Within DFT (PBEsol), a nanosheet of TiCdBr$_{5}$Cl is found to have an electron affinity of 5.55 eV.

Within DFT (PBE), a nanosheet of FeCl$_{3}$ (remark: not the ground state) is found to have an electron affinity of 6.78 eV.

A nanosheet of MoW$_{2}$S$_{5}$Se (Cm) (1 layer) was studied in PBE+D3(BJ) (remark: doubtful), where its electron affinity equals 4.01 eV.

Within PBE+D3, the (010) surface of Al3AsSb2 (Imm2) (12.7 Å film) is found to have an electron affinity of 4.11 eV.

The (11$\bar{2}$0) facet of Ga$_{5}$PAs$_{4}$ (R3m) (4.0 Å film) was studied in DFT (r2SCAN), where its electron affinity equals 3.66 eV.

Within vdW-DF2, a sheet of Ga2TeSe (R3m) (2 layers) (remark: doubtful) is found to have an electron affinity of 3.87 eV.

Within PBE+D3, the (010) surface of Ga2AlAs3 (Imm2) (18.1 Å film) is found to have an electron affinity of 4.16 eV.

Within hybrid DFT (HSE06), a nanosheet of theophrastite (H$_{2}$NiO$_{2}$) (1 layer) is found to have an electron affinity of 1.20 eV.

The (110) facet of zinc blende CuCl (F$\bar{4}$3m) (9.4 Å film) was studied in hybrid DFT (HSE06), where its electron affinity equals 3.67 eV.

Within revPBE, a nanosheet of orthorhombic GeS (2 layers) is found to have an electron affinity of 3.28 eV. In experiments on GeS (Pnma), the electron affinity is 4.11 eV (photoemission ionisation energy minus band gap).

A nanosheet of 3R-MoSe$_{2}$ (R3m) (4 layers) was studied in PBE0@PBE (remark: doubtful), where its electron affinity equals 3.56 eV.

The (010) surface of wolframite-type InVO4 (P2/c) (5.7 Å film) was studied in DFT (PBE), where its electron affinity equals 5.92 eV.